DFT results

rhombohedral Nb2Ti3N5 (R-3m, no. 166) (+3.6% shear strain between [11-20] and [0001]) was studied in LAK, where its density of states within about 0.2 eV of the Fermi energy equals 0.423 states/eV per atom, its strain energy per atom equals 8.566 meV atom⁻¹ and its shear stress component equals 7.445 GPa.
Within DFT-PBE, tetragonal ordered Ga0.5Al0.5P (P-4m2, no. 115) (-0.8% uniaxial strain along [100]) is found to have a c-axis length of 5.520 Å, a D_calc of 3.170 g cm⁻³, a mean nearest-neighbor separation of 2.377 Å, a minimum first-shell coordination distance d_min of Al of 2.374 Å, a longest center-to-vertex distance in the Al coordination polyhedron of 2.380 Å and an average transverse strain of 0.184 %.
hexagonal NiPtGe (P63/mmc, no. 194) was studied in DFT-PBEsol, where its density of states within about 0.2 eV of the Fermi energy equals 0.602 states/eV per atom.
Within DFT-PBE, bcc Ti is found to have a mean atomic volume of 17.2 Å3/atom. In experiments on it, the volume is 17.68 Å³/atom (298 K, diffraction).
Within DFT-PBEsol, orthorhombic MoSnO5 (Amm2, no. 38) (remark: doubtful) is found to have a density of states within about 0.2 eV of the Fermi energy of 0.124 states/eV per atom.
ScGa3N4 (Pm-3m) was studied in PBE0, where its calculated energy band gap equals 2.04 eV.
Within DFT (LDA), trigonal Al3As2Sb (P3m1, no. 156) is found to have a speed of sound (shear waves, polycrystal) of 3.018 km s⁻¹ and a Debye temperature from elastic constants of 345.3 K.
monoclinic In3SbS2Se4 (Cm, no. 8) (+1.5% uniaxial strain along [100]) was studied in DFT (LDA), where its calculated E_g (direct) equals 0.552 eV.
hexagonal WSnTe4 (P-6m2, no. 187) (-1.5% biaxial strain in the (0001) plane) was studied in rev-vdW-DF2, where its density of states within about 0.2 eV of the Fermi energy equals 0.408 states/eV per atom and its average in-plane stress (σ_xx + σ_yy)/2 (tensile > 0) equals -1.247 GPa.
orthorhombic MoTa (Cmmm, no. 65) (+2.25% biaxial strain in the (100) plane) was studied in PET-OMat-S (machine-learned potential) (remark: without LO-TO splitting), where its highest-frequency Γ mode without LO–TO splitting equals 192 cm^-1.
Within PBE+D3(BJ), monoclinic PtVTe4 (P2/m, no. 10) (-3% biaxial strain in the (001) plane) is found to have a density of states within about 0.2 eV of the Fermi energy of 0.519 states/eV per atom, a spin polarization P close to the Fermi level of 37.41 %, a maximum spin magnetic moment on a single atom of 1.597 Bohr magnetons, a strain energy per atom of 9.494 meV atom⁻¹ and an average in-plane stress (σ_xx + σ_yy)/2 (tensile > 0) of -2.161 GPa.
Within LAK, rhombohedral FeLa2CaO6 (R-3, no. 148) is found to have a magnetic moment of 0.20 μB per atom.
Within DFT-PBE, rhombohedral ordered Ba0.5Sr0.5O (R-3m, no. 166) is found to have a mean atomic volume of 19.8 Å3/atom.
Within rigid-ion Morse (force field), cubic ordered Zn2Sn0.5Si0.5O4 (F-43m, no. 216) is found to have a mean atomic volume of 10.5 Å3/atom.
fcc Cu was studied in DFT-PBEsol, where its elastic stiffness constant C44 equals 92.62 GPa. When it is measured, the C44 is 75 GPa (from elastic measurements).
orthorhombic HgCdPBr (Pmm2, no. 25) (at 4 GPa) was studied in DFT-PBEsol, where its average electron effective mass equals 0.16 mₑ.
Within DFT-PBE, monoclinic Ga2Ni3Sb2 (C2/m, no. 12) (+1.5% uniaxial strain along [100]) is found to have a longest center-to-vertex distance in the Ga coordination polyhedron of 2.491 Å and an average transverse strain of -0.382 %.
tetragonal Al5Ag3 (P4/mmm, no. 123) (+3% biaxial strain in the (001) plane, other dimensions held) was studied in DFT (r2SCAN), where its mean nearest-neighbor separation equals 2.897 Å, its minimum first-shell coordination distance d_min of Al equals 2.892 Å and its longest center-to-vertex distance in the Al coordination polyhedron equals 2.948 Å.
MgHf2O5 (Cmcm) (-1.6% uniaxial strain along [010]) was studied in DFT-PBEsol, where its strain energy per atom equals 2.215 meV atom⁻¹ and its stress along the uniaxial loading direction (positive for tension) equals -3.285 GPa.
trigonal SnTiS4 (P3m1, no. 156) (at 1 GPa) was studied in PBE+D3(BJ), where its mean atomic volume equals 20.1 Å3/atom.
orthorhombic ReW3S8 (Pmm2, no. 25) (+2.4% uniaxial strain along [001], other dimensions held) was studied in r2SCAN+D3(BJ)-ATM, where its density of states within about 0.4 eV of the Fermi energy equals 0.207 states/eV per atom, its strain energy per atom equals 6.606 meV atom⁻¹ and its stress along the uniaxial loading direction (positive for tension) equals 4.742 GPa.
Within LAK, monoclinic PtSnTe4 (P2/m, no. 10) (-1.2% uniaxial strain along [010]) is found to have a calculated energy band gap of 0.00 eV.
Within PET-OMAD-S (machine-learned potential), In4Al2N5P (Cm) is found to have a mean atomic volume of 15.0 Å3/atom.
Zn3SeTe2 (I-4m2) (-1.2% uniaxial strain along [001]) was studied in DFT-PBEsol (remark: doubtful), where its static dielectric constant ε_0 equals 11.4.
monoclinic ordered AlAs0.875Sb0.125 (Pm, no. 6) (-2.4% uniaxial strain along [010]) was studied in DFT-PBEsol, where its average electron effective mass equals 0.29 mₑ.
In2SeS (P-3m1) (P3m1 order with 0% unlike pairs) was studied in r2SCAN+D3(BJ)-ATM, where its E_rel (reference: P-6m2 ordering, 33% unlike pairs) equals -0.591 meV atom⁻¹.
Within DFT (r2SCAN), rhombohedral CoIr (R-3m, no. 166) is found to have a density of states within about 0.4 eV of the Fermi energy of 1.044 states/eV per atom and a maximum spin magnetic moment on a single atom of 1.876 Bohr magnetons.
Within rigid-ion Morse (force field), TiSi2O6 (C222) (P2 order with 33% unlike pairs) is found to have an E_rel (reference: C222 ordering, 67% unlike pairs) of 10.56 meV atom⁻¹.
Within DFT (r2SCAN), a 2D slab of ordered WSe1.5S0.5 (+2% biaxial strain in its plane) is found to have an electron affinity χ of 4.06 eV.
Within SevenNet-0 (machine-learned potential), hexagonal GaInTe3 (P63/mmc, no. 194) is found to have a lowest optical-branch frequency at the BZ center (negative for an imaginary mode) of -62.30 cm^-1.
A 2D slab of AlI3 (+3% biaxial strain in its plane) was studied in hybrid DFT (HSE06), where its calculated E_g (direct) equals 3.523 eV.
Within DFT-PBEsol, tetragonal Re2AuAgO8 (I-4, no. 82) is found to have an average electron effective mass of 0.78 mₑ.